First-principles data

| formula | symmetry | system | functional | remark | result | lab value |
|---|---|---|---|---|---|---|
| tetragonal indium antimonide | P4/nmm, tetragonal | - | r2SCAN | doubtful: it relaxed to a cell whose proportions differ from the given one's by over 8% | mean atomic volume 30.1 A^3/atom | InSb (F-43m): volume = 33.98 Å³/atom (diffraction) |
| TiNbCoNiCu2 | P-3m1 | 2 + 2 superlattice | MACE-MPA-0 (machine-learned potential) | - | C44 30.78 GPa; isotropic Poisson ratio (VRH) 0.370; polycrystalline longitudinal sound velocity 5.284 km/s; polycrystalline shear wave velocity 2.403 km/s; Debye temperature from elastic constants 340.8 K | - |
| trigonal Au$_2$In$_2$Bi | P3m1, trigonal | - | PBEsol | - | mean atomic volume 24.7 A^3/atom | - |
| tetragonal magnesium thioaluminate | I$\bar{4}$, tetragonal | - | PBEsol | - | mean atomic volume 21.7 A^3/atom | MgAl2S4 (Pnma): volume = 19.10 Å³/atom (diffraction) |
| rhombohedral Mg$_4$Co$_2$Zn$_3$Cd$_3$ | R$\bar{3}$m, rhombohedral | superlattice with a 2 + 2 repeat | r2SCAN | doubtful | mean atomic volume 17.6 A^3/atom | - |
| rhombohedral Zr$_3$Ta$_3$Ir$_2$ | R32, rhombohedral | - | LDA (VWN) | - | DOS near E$_F$ (about ±0.4 eV) 0.832 states/eV per atom | - |
| germanium phosphide | - | 2D sheet, 180°-twisted bilayer, P-on-Ge stacking | rVV10 | doubtful | E$_{vac}$ − E$_{VBM}$ 5.31 eV | - |
| monoclinic Hf$_2$IrPdSi$_2$ | P2$_1$/c, monoclinic | superlattice with a 2 + 2 repeat | PET-OMAD-S (machine-learned potential) | - | VRH shear modulus G 95.37 GPa; Hill-averaged Young's modulus 244.0 GPa; isotropic Poisson ratio (VRH) 0.279; polycrystalline longitudinal sound velocity 4.969 km/s; polycrystalline shear wave velocity 2.749 km/s; Debye temperature from elastic constants 364.9 K | - |
| cubic Ni$_3$Sb | Pm$\bar{3}$m, cubic | - | MS2 | - | DOS near E$_F$ (about ±0.4 eV) 0.809 states/eV per atom | - |
| anatase (titanium dioxide) | - | - | CHGNet 0.3.0 (machine-learned potential) | - | mean atomic volume 11.7 A^3/atom | volume = 12.01 Å³/atom (diffraction) |
| rhombohedral Hf$_3$N | R$\bar{3}$c, rhombohedral | - | SCAN+rVV10 | doubtful: it includes the strain energy of another functional's geometry | formation energy -1.08 eV/atom | - |
| BaPtGaSn2 | I4mm | - | PBEsol | - | mean atomic volume 24.6 A^3/atom | - |